Simulation summary

Compound; Space group; System; observed; Functional; Remark; Result
α-MnS; -; +2.4% biaxial strain in the (001) plane; unstrained MnS (Fm-3m): volume 17.82 Å³/atom (diffraction); rev-vdW-DF2; not the ground state; volume per atom 16.4 Å^3/atom
cubic BaTiO3; Pm-3m; +1% uniaxial strain along [110], other dimensions held; unstrained BaTiO3 (Pm-3m): band gap 3.41 eV (thermal gap from high-temperature equilibrium conductivity (above 600 C), conductivity minimum vs PO2); vdW-DF-cx; -; theoretical lowest direct bandgap 1.857 eV
GaKO2; P63/mmc; -; -; SevenNet-0 (machine-learned potential); -; formation energy from the elements -1.43 eV/atom
Ba2 O6 Sn1 Ti1; Fm-3m, no. 225; -; -; DFT (PBEsol); -; formation energy from the elements -2.75 eV/atom